Simulation summary

Calculations on AlB2N3 in I-4m2 (+0.8% biaxial strain in the (001) plane) with PBEsol yield a shear modulus (VRH average) of 219.7 GPa, an E_VRH of 526.1 GPa, a stiffness matrix element C11 of 639.2 GPa, a stiffness matrix element C12 of 38.39 GPa and a stiffness matrix element C13 of 168.8 GPa.

Calculations on NbMo intermetallic in P4/nmm (2/2 SL) with MACE-MPA-0 (machine-learned potential) yield a shear modulus (VRH average) of 65.99 GPa, an E_VRH of 181.6 GPa, a Poisson's ratio (Hill) of 0.376, a polycrystalline P-wave velocity of 5.965 km/s, a shear sound speed (polycrystalline) of 2.662 km/s and a Debye temperature ΘD from the average sound velocity of 348.9 K. In experiments on Nb0.5Mo0.5 (alloy, bcc, Im-3m), the Debye temperature is 380 K (calorimetric).

Calculations on ordered Cd0.5Hg0.5Se in R3m with PET-OMAD-S (machine-learned potential) yield a shear modulus (VRH average) of 14.20 GPa, an E_VRH of 38.97 GPa, a stiffness matrix element C11 of 75.31 GPa, a stiffness matrix element C12 of 41.54 GPa, a stiffness matrix element C13 of 36.07 GPa and a stiffness matrix element C33 of 78.42 GPa.

Calculations on Hf2VCN2 in P3m1 with PET-OMat-S (machine-learned potential) yield a shear modulus (VRH average) of 158.3 GPa, an E_VRH of 389.4 GPa, a stiffness matrix element C11 of 450.3 GPa, a stiffness matrix element C12 of 148.1 GPa, a stiffness matrix element C13 of 133.6 GPa and a stiffness matrix element C33 of 430.2 GPa.

With PET-OMAD-S (machine-learned potential), we obtain for ScAu2 intermetallic in I4/mmm a shear modulus (VRH average) of 51.33 GPa, an E_VRH of 135.9 GPa, a stiffness matrix element C11 of 155.2 GPa, a stiffness matrix element C12 of 122.3 GPa, a stiffness matrix element C13 of 92.07 GPa and a stiffness matrix element C33 of 244.8 GPa.

With PBEsol, we obtain for ordered Sc0.5Al0.5N in P-4m2 (-2.4% (001) biaxial strain) a shear modulus (VRH average) of 48.14 GPa, an E_VRH of 132.7 GPa, a stiffness matrix element C11 of 325.5 GPa, a stiffness matrix element C12 of 60.93 GPa and a stiffness matrix element C13 of 147.6 GPa.

With PET-OMAD-S (machine-learned potential), we obtain for A15 V3Ir a shear modulus (VRH average) of 111.1 GPa, an E_VRH of 288.0 GPa, a stiffness matrix element C11 of 407.5 GPa, a stiffness matrix element C12 of 149.0 GPa, a stiffness matrix element C44 of 100.4 GPa and a Poisson's ratio (Hill) of 0.296.

With PBEsol, we obtain for antifluorite dipotassium selenide a shear modulus (VRH average) of 8.83 GPa, an E_VRH of 22.77 GPa, a stiffness matrix element C11 of 31.43 GPa, a stiffness matrix element C12 of 11.38 GPa, a stiffness matrix element C44 of 8.11 GPa and a maximum zone-centre vibrational frequency of the computational cell of 154.3 cm-1.

Calculations on AlB2-type tantalum diboride in P6/mmm with PET-OMAD-S (machine-learned potential) yield a shear modulus (VRH average) of 182.0 GPa, an E_VRH of 445.3 GPa, a stiffness matrix element C11 of 521.4 GPa, a stiffness matrix element C12 of 123.1 GPa, a stiffness matrix element C13 of 190.2 GPa and a stiffness matrix element C33 of 373.2 GPa. Experiment gives it a shear modulus of 228 GPa (powder) and a Young's modulus of 551 GPa.

With PET-OMat-S (machine-learned potential), we obtain for the tantalum vanadium carbide Ta3VC2 in P3m1 a shear modulus (VRH average) of 104.7 GPa, an E_VRH of 272.7 GPa, a stiffness matrix element C11 of 419.6 GPa, a stiffness matrix element C12 of 126.0 GPa, a stiffness matrix element C13 of 137.3 GPa and a stiffness matrix element C33 of 425.6 GPa.

With PET-OMat-S (machine-learned potential), we obtain for W2NbCN2 in P3m1 a shear modulus (VRH average) of 196.7 GPa, an E_VRH of 494.7 GPa, a stiffness matrix element C11 of 616.3 GPa, a stiffness matrix element C12 of 199.0 GPa, a stiffness matrix element C13 of 180.7 GPa and a stiffness matrix element C33 of 710.1 GPa.

With PET-OMAD-S (machine-learned potential), we obtain for alpha-gallia (12 GPa) a shear modulus (VRH average) of 108.9 GPa, an E_VRH of 287.4 GPa, a stiffness matrix element C11 of 446.0 GPa, a stiffness matrix element C12 of 212.7 GPa, a stiffness matrix element C13 of 174.7 GPa and a stiffness matrix element C33 of 386.2 GPa. Experiment gives Ga2O3 (R-3c) a Young's modulus of 283.4 GPa (film, (0001) face, nanoindentation). Experiment gives Ga2O3 (β, C2/m) at ambient pressure a shear modulus of 88 GPa (single crystal).